First-principles data

| Crystal | Space group | Case | Functional | Result | experimental value |
|---|---|---|---|---|---|
| V5Si | Cmmm | +1% biaxial strain in the (001) plane | r2SCAN meta-GGA | unit-cell edge length a 4.120 Å; b-axis lattice constant 12.41 Å; lattice parameter c 3.090 Å; crystallographic density Dx 5.944 g/cc; average nearest-neighbor distance 2.546 Å; shortest Si nearest-neighbour distance 2.575 Å | - |
| MgZn7S5Se3 | P3m1 | - | r2SCAN meta-GGA | unit-cell edge length a 3.901 Å; lattice parameter c 25.62 Å; crystallographic density Dx 4.323 g/cc; average nearest-neighbor distance 2.367 Å | - |
| LaNi₂Al₅ | Immm, #71 | - | DFT (PBEsol) | unit-cell edge length a 3.991 Å; b-axis lattice constant 6.995 Å; lattice parameter c 9.612 Å; crystallographic density Dx 4.841 g/cc; average nearest-neighbor distance 2.449 Å | - |
| C₁₆H₁₀ZnN₄O₂ | P-1, #2 | uniaxial strain ∥ [100]: +1.2% | HSE06+D3 | unit-cell edge length a 3.910 Å; b-axis lattice constant 8.356 Å; lattice parameter c 10.42 Å; crystallographic density Dx 1.784 g/cc; average nearest-neighbor distance 1.194 Å; shortest H nearest-neighbour distance 1.081 Å | - |
| CuCr2S4 | I41/amd | -2% biaxial strain in the (001) plane | DFT (PBEsol) | unit-cell edge length a 6.850 Å; lattice parameter c 9.488 Å; crystallographic density Dx 4.417 g/cc; average nearest-neighbor distance 2.242 Å; shortest S nearest-neighbour distance 2.206 Å; first-shell S bond distance (max.) 2.352 Å | - |
| MgTi2O4 | Fd-3m | +2.4% uniaxial strain along [111] | r2SCAN meta-GGA | unit-cell edge length a 8.486 Å; crystallographic density Dx 4.004 g/cc; average nearest-neighbor distance 1.985 Å; shortest Ti nearest-neighbour distance 2.051 Å; first-shell Ti bond distance (max.) 2.056 Å; ⟨ε⊥⟩ -0.800 % | unstrained MgTi2O4 (spinel, Fd-3m): a = 8.474 Å (powder), density 4.05 g/cm³ (pycnometry) |
| MoCu₃S₄ | P-43m, #215 | - | r2SCAN meta-GGA | unit-cell edge length a 5.452 Å; crystallographic density Dx 4.251 g/cc; average nearest-neighbor distance 2.302 Å | - |
| In5CN4 | I4/m | - | r2SCAN meta-GGA | unit-cell edge length a 7.422 Å; lattice parameter c 4.685 Å; crystallographic density Dx 8.263 g/cc; average nearest-neighbor distance 2.321 Å; shortest C nearest-neighbour distance 2.343 Å; first-shell C bond distance (max.) 2.352 Å | - |
| FeCoPd₆ | P4/mmm, #123 | at 5 GPa | DFT (PBEsol) | unit-cell edge length a 3.782 Å; lattice parameter c 7.577 Å; crystallographic density Dx 11.54 g/cc; average nearest-neighbor distance 2.673 Å; shortest Co nearest-neighbour distance 2.673 Å; first-shell Co bond distance (max.) 2.674 Å | - |
| HgZn₃S₃Te | R3m, #160 | (0001) plane strained biaxially by -1.6% | r2SCAN meta-GGA | unit-cell edge length a 3.917 Å; lattice parameter c 40.71 Å; crystallographic density Dx 5.714 g/cc; average nearest-neighbor distance 2.402 Å; shortest Zn nearest-neighbour distance 2.333 Å; first-shell Zn bond distance (max.) 2.638 Å | - |
| MgHg2Zn3Te6 | Pmm2 | at 1 GPa | HSE06 hybrid DFT | unit-cell edge length a 4.443 Å; b-axis lattice constant 4.448 Å; lattice parameter c 18.90 Å; crystallographic density Dx 6.166 g/cc; average nearest-neighbor distance 2.700 Å; shortest Te nearest-neighbour distance 2.658 Å | - |
| CCl3F3Si | C2/m | at 1 GPa | HSE06+D3 | unit-cell edge length a 11.55 Å; b-axis lattice constant 9.031 Å; lattice parameter c 6.063 Å; crystallographic density Dx 2.138 g/cc; average nearest-neighbor distance 1.666 Å; shortest F nearest-neighbour distance 1.347 Å | CCl3F3Si (C2/m): a = 11.644, b = 9.383, c = 6.227 Å (single crystal, single-crystal X-ray diffraction, on the paper's own axes) |
| Sn₂PtS₄Se₂ | C2/m, #12 | - | r2SCAN+D3(BJ) | unit-cell edge length a 13.06 Å; b-axis lattice constant 3.684 Å; lattice parameter c 8.846 Å; crystallographic density Dx 5.814 g/cc; average nearest-neighbor distance 2.483 Å; conventional-cell β 105.4 degrees | - |
| BaMgNi₅P₂ | P4/mmm, #123 | uniaxial strain ∥ [110]: +1% | r2SCAN meta-GGA | unit-cell edge length a 3.963 Å; lattice parameter c 8.880 Å; crystallographic density Dx 6.158 g/cc; average nearest-neighbor distance 2.377 Å; shortest Ba nearest-neighbour distance 3.404 Å; first-shell Ba bond distance (max.) 3.459 Å | - |
| CoZn6Pd | P4/mmm | - | r2SCAN meta-GGA | unit-cell edge length a 3.763 Å; lattice parameter c 7.457 Å; crystallographic density Dx 8.769 g/cc; average nearest-neighbor distance 2.604 Å; shortest Zn nearest-neighbour distance 2.585 Å; first-shell Zn bond distance (max.) 2.714 Å | - |
| Ti₈Co₃Cu₅ | P4mm, #99 | - | r2SCAN meta-GGA | unit-cell edge length a 4.324 Å; lattice parameter c 11.91 Å; crystallographic density Dx 6.545 g/cc; average nearest-neighbor distance 2.560 Å | - |
| Sr₂Cu₃O₅ | Cmmm, #65 | - | r2SCAN meta-GGA | unit-cell edge length a 3.922 Å; b-axis lattice constant 19.38 Å; lattice parameter c 3.476 Å; crystallographic density Dx 5.604 g/cc; average nearest-neighbor distance 2.053 Å | a = 3.929 Å (290 K, powder X-ray diffraction, on the paper's own axes) |
| CH₈N₄O₄S | P-1, #2 | at 1 GPa | r2SCAN+D3(BJ) | unit-cell edge length a 5.847 Å; b-axis lattice constant 7.319 Å; lattice parameter c 7.507 Å; crystallographic density Dx 1.962 g/cc; average nearest-neighbor distance 1.172 Å; shortest H nearest-neighbour distance 1.012 Å | - |
| Au₃AgSn₃ | Cm, #8 | (100) plane strained biaxially by +0.5% | r2SCAN meta-GGA | unit-cell edge length a 13.19 Å; b-axis lattice constant 4.387 Å; lattice parameter c 5.624 Å; crystallographic density Dx 11.24 g/cc; average nearest-neighbor distance 2.786 Å; shortest Sn nearest-neighbour distance 2.721 Å | - |
| LaPd₂Al₂ | P4/nmm, #129 | (001) plane strained biaxially by +1% | DFT (PBEsol) | unit-cell edge length a 4.432 Å; lattice parameter c 9.847 Å; crystallographic density Dx 6.965 g/cc; average nearest-neighbor distance 2.658 Å; shortest Al nearest-neighbour distance 2.474 Å; first-shell Al bond distance (max.) 2.544 Å | unstrained LaPd2Al2 (tetragonal CaBe2Ge2 type, P4/nmm): a = 4.439, c = 9.915 Å (powder X-ray diffraction) |
| WGe2 | I4/mmm | +3.6% biaxial strain in the (001) plane | r2SCAN meta-GGA | unit-cell edge length a 3.443 Å; lattice parameter c 8.068 Å; crystallographic density Dx 11.43 g/cc; average nearest-neighbor distance 2.654 Å; shortest Ge nearest-neighbour distance 2.618 Å; first-shell Ge bond distance (max.) 2.816 Å | WGe2 (MoSi2 type, I4/mmm): a = 3.32, c = 8.192 Å (Ge-rich limit of homogeneity range, quenched from 77 kbar synthesis, X-ray powder diffraction); unstrained WGe2 (MoSi2 type, I4/mmm): density 12.1 g/cm³ (X-ray density, Ge-rich limit of homogeneity range, X-ray powder diffraction) |
| Mg₂PbSnSe₄ | Pmm2, #25 | - | DFT (PBEsol) | unit-cell edge length a 4.022 Å; b-axis lattice constant 5.859 Å; lattice parameter c 8.196 Å; crystallographic density Dx 5.936 g/cc; average nearest-neighbor distance 2.775 Å | - |
| rhombohedral graphite (C) | - | - | rev-vdW-DF2 | unit-cell edge length a 2.466 Å; lattice parameter c 9.975 Å; crystallographic density Dx 2.279 g/cc; average nearest-neighbor distance 1.424 Å; shortest C nearest-neighbour distance 1.424 Å; first-shell C bond distance (max.) 1.424 Å | a = 2.461, c = 10.061 Å (graphite β, rhombohedral, hexagonal axes); C (phase not stated): density 2.26 g/cm³ (293 K) |
| CrPt9Cu2 | P4/mmm | - | DFT (PBEsol) | unit-cell edge length a 3.846 Å; lattice parameter c 11.54 Å; crystallographic density Dx 18.83 g/cc; average nearest-neighbor distance 2.710 Å | - |
| VSSe | Cm | no spin | r2SCAN+D3(BJ) | unit-cell edge length a 12.25 Å; b-axis lattice constant 3.232 Å; lattice parameter c 9.616 Å; crystallographic density Dx 4.909 g/cc; average nearest-neighbor distance 2.366 Å | - |
| Na₂AlH₅ | P4/mmm, #123 | - | HSE06 hybrid DFT | unit-cell edge length a 5.357 Å; lattice parameter c 3.395 Å; crystallographic density Dx 1.329 g/cc; average nearest-neighbor distance 1.928 Å | - |
| Ag₄WO₅ | I4/m, #87 | - | r2SCAN meta-GGA | unit-cell edge length a 8.507 Å; lattice parameter c 3.819 Å; crystallographic density Dx 8.355 g/cc; average nearest-neighbor distance 2.074 Å; shortest O nearest-neighbour distance 1.910 Å; first-shell O bond distance (max.) 1.930 Å | - |
| Pb4S3Se | Amm2 | - | r2SCAN+rVV10 | unit-cell edge length a 8.619 Å; b-axis lattice constant 4.171 Å; lattice parameter c 11.82 Å; crystallographic density Dx 7.846 g/cc; average nearest-neighbor distance 2.718 Å | - |
| NbMoW₄CN₅ | Pm, #6 | - | r2SCAN meta-GGA | unit-cell edge length a 5.006 Å; b-axis lattice constant 2.885 Å; lattice parameter c 8.568 Å; crystallographic density Dx 13.50 g/cc; average nearest-neighbor distance 2.172 Å; conventional-cell β 90.07 degrees | - |
| PtCo₃Al₄ | P4/mmm, #123 | uniaxial strain ∥ [110]: +1.5% | r2SCAN meta-GGA | unit-cell edge length a 2.821 Å; lattice parameter c 12.18 Å; crystallographic density Dx 8.221 g/cc; average nearest-neighbor distance 2.471 Å; shortest Pt nearest-neighbour distance 2.667 Å; first-shell Pt bond distance (max.) 2.821 Å | - |
| Ba₃Ta₂CrO₉ | C2/m, #12 | - | PBE+U | unit-cell edge length a 10.07 Å; b-axis lattice constant 5.912 Å; lattice parameter c 7.225 Å; conventional-cell β 91.90 degrees | - |
| In₅N₂As₂Sb | Cm, #8 | - | r2SCAN meta-GGA | unit-cell edge length a 13.39 Å; b-axis lattice constant 4.045 Å; lattice parameter c 10.01 Å; crystallographic density Dx 6.199 g/cc; average nearest-neighbor distance 2.381 Å; conventional-cell β 120.3 degrees | - |